At the GGA-PBE level, Ta3CoNi2C (Fd-3m) shows a volume of 13.0 Å³/atom.
At the optB88-vdW level, Ru₂PbSrO₆ (I-42m) (remark: doubtful: it includes the strain energy of another functional's geometry) shows a formation energy of -1.79 eV/atom.
According to LDA, WVS₃Se (P3m1) has a calculated band gap of 0.00 eV.
According to GGA-PBE, Rb3TiF7 (P4/mbm) (+0.5% biaxial strain in the (001) plane) has an energy relative to the unstrained cell of -0.068 meV/atom and a mean in-plane stress, positive in tension of 0.151 GPa.
According to GGA-PBEsol, GaIn₃P₃Sb (Pm) (remark: without LO-TO splitting) has a highest zone-center phonon of 320 cm-1.
According to GGA-PBE, C15 Co₂Ti (+1.5% [001] uniaxial strain) has a volume of 12.3 Å³/atom. When unstrained Co2Ti (Fd-3m) is measured, the volume is 12.55 Å³/atom (diffraction).
According to LDA, bismuth antimonate (BiSbO₄) (Cmmm) (+1.6% [001] uniaxial strain) has a calculated band gap of 0.67 eV.
At the GGA-PBEsol level, V₂GeO (Cmmm) shows a volume of 12.2 Å³/atom.
At the rSCAN level, Ta₂SrBaO₆ (Fm-3m) shows a density of states within about 0.2 eV of the Fermi level of 0.226 states/eV per atom.
According to LDA, NbW₂CN₂ (Pm) has a density of states within about 0.2 eV of the Fermi level of 0.347 states/eV per atom.
At the LAK level, SnWSe₄ (Pmn2₁) shows a calculated band gap of 0.00 eV.
At the PBE+U level, Mn₄O₃F₉ (C2) shows a formation energy of -2.30 eV/atom.
According to GGA-PBE, WTaCSi (C2/m) (ε_biax = +2.4% in the (001) plane) has a density of states within about 0.2 eV of the Fermi level of 0.424 states/eV per atom.
According to MACE-MPA-0 (machine-learned potential), olivine LiFeAsO4 (Pnma) has a volume of 11.8 Å³/atom.
At the GGA-PBE level, HfZrPbCaO₆ (I-4) (remark: doubtful: it includes the strain energy of another functional's geometry) shows a formation energy of -2.86 eV/atom.
At the r²SCAN level, Bi₃SbSe₃Te₃ (Cm) (+3% biaxial strain in (001), no Poisson relaxation) shows a calculated band gap of 0.69 eV.
At the GGA-PBEsol level, potassium aluminium molybdate (KAlMo₂O₈) (P-3m1) (pressurized to 3 GPa) shows a volume of 14.6 Å³/atom.
According to GGA-PBE, CuNi₃ (I4/mmm) (+3% [110] uniaxial strain) has a density of states within about 0.2 eV of the Fermi level of 1.231 states/eV per atom, a mean Fermi velocity of 2.093 10⁵ m/s, a spin polarisation near the Fermi level of -68.13 %, a largest spin moment on one atom of 0.567 μB, an energy relative to the unstrained cell of 5.521 meV/atom and a uniaxial stress, positive in tension of 5.018 GPa.
At the SCAN level, calcite-type vanadium(III) borate (ε_biax = -0.5% in the (0001) plane) shows a magnetic moment of 0.40 μB/atom. As measured, unstrained VBO3 (R-3c) has a saturation moment per atom of 0.362 μB (single crystal, static magnetisation).
According to GGA-PBE, InB₃O₆ (C2) has a mean distance from the In site to its 6 nearest neighbours of 2.224 Å.
According to GW (G₀W₀@PBE), Ga₃InSe₃S (P3m1) has a calculated band gap of 1.52 eV.
According to GGA-PBE, SnCuNi₂ (P3m1) (ε_biax = -3% in the (0001) plane) has a lattice constant a of 4.112 Å, a lattice constant c of 10.67 Å, a density of 9.550 g/cm³, a mean distance to the nearest neighbour of 2.513 Å, a shortest distance from Sn to its first shell of neighbours of 2.501 Å and a longest distance from Sn to its first shell of neighbours of 3.037 Å.
At the GGA-PBEsol level, LaCrGe3 (P63/mmc) (-3% biaxial strain in the (0001) plane) shows a lattice constant a of 5.942 Å, a lattice constant c of 5.746 Å, a density of 7.726 g/cm³, a mean distance to the nearest neighbour of 2.546 Å, a shortest distance from Cr to its first shell of neighbours of 2.437 Å and a longest distance from Cr to its first shell of neighbours of 2.437 Å. Experimentally, unstrained LaCrGe3 (P63/mmc) has a = 6.198, c = 5.765 Å (polycrystal, 295 K, powder X-ray diffraction).
At the SevenNet-0 (machine-learned potential) level, lanthanum orthoniobate (LaNbO₄) (P-4m2) (using the YNbO₄ cell parameters) (remark: doubtful) shows a lowest optical phonon at the zone centre (negative if imaginary) of -75.35 cm⁻¹.
At the LDA level, rutile stannic oxide (-3% [001] uniaxial strain) shows a hole mass (harmonic mean over directions) of 1.375 m_e, an energy relative to the unstrained cell of 10.81 meV/atom and a uniaxial stress, positive in tension of -9.609 GPa.
At the GFN1-xTB (tight binding) level, GaAlP₂ (Pmm2) shows a volume of 21.9 Å³/atom.
According to GGA-PBE, Ta₂NbSi₆ (C222) (using the NbV₂Si₆ cell parameters) has a mean distance to the nearest neighbour of 2.521 Å and a mean distance from the Ta site to its 10 nearest neighbours of 2.641 Å.
According to LDA, Sn2Zn2Se3Te (P4/mmm) has a density of states within about 0.2 eV of the Fermi level of 0.219 states/eV per atom.
At the GGA-PBE level, YInN2 (P4/mmm) (-2% uniaxial strain along [110]) (remark: doubtful) shows a density of states within about 0.2 eV of the Fermi level of 0.027 states/eV per atom.
According to rVV10, SnSe (Cmcm) (-1.5% uniaxial strain along [100]) has a volume of 28.0 Å³/atom. When unstrained SnSe (Fm-3m) is measured, the volume is 27.27 Å³/atom (diffraction).
At the WC level, L10 iron platinum (ε_biax = +0.8% in the (001) plane) shows a density of states within about 0.2 eV of the Fermi level of 0.658 states/eV per atom, a mean Fermi velocity of 4.926 10⁵ m/s, a spin polarisation near the Fermi level of -38.53 %, a largest spin moment on one atom of 2.842 μB, an energy relative to the unstrained cell of 1.928 meV/atom and a mean in-plane stress, positive in tension of 2.627 GPa. When FePt (P4/mmm) is measured, the ordered moment is 2.8 μB (for Fe, by neutron diffraction, on a bulk sample).
At the GGA-PBE level, Pb6S3SeTe2 (P2/m) (+1.5% biaxial strain in the (001) plane) shows a volume of 30.8 Å³/atom.